LDA predicts that Rb2LiInF6 (space group Fm-3m) has a computed lowest direct bandgap of 5.393 eV. r2SCAN+SOC predicts that thallium(I) orthovanadate (space group Imm2) (-1.5% uniaxial strain along [100]) has a computed lowest direct bandgap of 2.783 eV. PBE0-1/3 predicts that LiYSTe (space group R-3m) has a computed lowest direct bandgap of 4.474 eV. HSE06 predicts that TiCu2Ag2Se4 (space group I-42m) has a computed lowest direct bandgap of 2.391 eV. HISS predicts that SrGeSn2O6 (space group Imm2) has a computed lowest direct bandgap of 4.363 eV. HSE06 predicts that K2GeClBr3 (space group Immm) has a computed lowest direct bandgap of 1.750 eV. WC predicts that Cu2YLaO2Te2 (space group P4mm) has a computed lowest direct bandgap of 1.254 eV. HSE06 predicts that MgBaK2P2 (space group P-4m2) has a computed lowest direct bandgap of 1.450 eV. HSE06 gives PdSr2H4 (space group I4/mmm) a computed lowest direct bandgap of 1.875 eV, a harmonic mean of the directional hole effective masses of 0.848 m₀, a polycrystalline shear modulus in the Voigt-Reuss-Hill approximation of 20.48 GPa, an E_VRH of 52.19 GPa, a C11 of 83.07 GPa and a C12 of 11.48 GPa. PBEsol predicts that SrAs2O6 (space group P-31m) has a computed lowest direct bandgap of 3.791 eV. PBEsol0 gives SnPb3O6 (space group R-3) a computed lowest direct bandgap of 3.384 eV. HSE06+D3 gives MgGeO3 (space group P21/m) (+3.6% biaxial strain in the (001) plane) a computed lowest direct bandgap of 4.971 eV, an energy relative to the unstrained structure of 24.03 meV/atom and a half-trace of the in-plane stress tensor (compression negative) of 8.899 GPa. In experiments on unstrained MgGeO3 (Pbca), the optical gap is 5.68 eV (polycrystal, 295 K, diffuse reflectance). r2SCANh predicts that Al2AsSb (space group P-4m2) (-1.2% biaxial strain in the (001) plane) has a computed lowest direct bandgap of 1.516 eV, an energy relative to the unstrained structure of 2.598 meV/atom and a half-trace of the in-plane stress tensor (compression negative) of -1.315 GPa. LDA gives double perovskite Ba2ScTaO6 (space group Fm-3m) a computed lowest direct bandgap of 3.115 eV. As measured, Ba2ScTaO6 (Fm-3m) has a band gap of 4.66 eV (powder, diffuse reflectance). r2SCAN+D3(BJ) predicts that Sc2RbCl7 (space group Cmmm) (+1.5% biaxial strain in the (001) plane) has a computed lowest direct bandgap of 2.864 eV. revTPSS predicts that ordered Sr0.5Ca0.5S (space group R-3m) has a computed lowest direct bandgap of 3.105 eV. r2SCAN+D3(BJ) gives 2H-SnS2 (space group P-3m1) (-3% biaxial strain in the (0001) plane) a computed lowest direct bandgap of 2.265 eV. In experiments on unstrained SnS2 (CdI2 type, P-3m1), the smallest direct gap is 2.88 eV (single crystal, forbidden direct transitions, optical absorption). HSE06 gives NbAg3S4 (space group P-43m) a computed lowest direct bandgap of 2.941 eV. LC-ωPBE gives beta-zinc molybdenum oxide (-1.5% uniaxial strain along [001]) a computed lowest direct bandgap of 9.314 eV, an energy relative to the unstrained structure of 1.244 meV/atom and a σ_uniaxial (tensile > 0) of -2.489 GPa. Measurements on unstrained ZnMoO4 (wolframite, P2/c) find a band gap of 3.22 eV. HSE06 predicts that Mg3NAs (space group Pm-3m) (on the lattice of Mg3NSb) has a computed lowest direct bandgap of 1.650 eV. HSE06 gives InSc2N3 (space group Immm) (at 15 GPa) a computed lowest direct bandgap of 2.904 eV. optB88-vdW predicts that IrRbS2 (space group R-3m) has a computed lowest direct bandgap of 1.338 eV. GLLB-SC gives HfBaP2O8 (space group C2/m) (+0.75% uniaxial strain along [001]) a computed lowest direct bandgap of 8.493 eV. LMBJ predicts that cristobalite-type PNO (space group I2_12_12_1) (+1.6% uniaxial strain along [100]) has a computed lowest direct bandgap of 7.466 eV.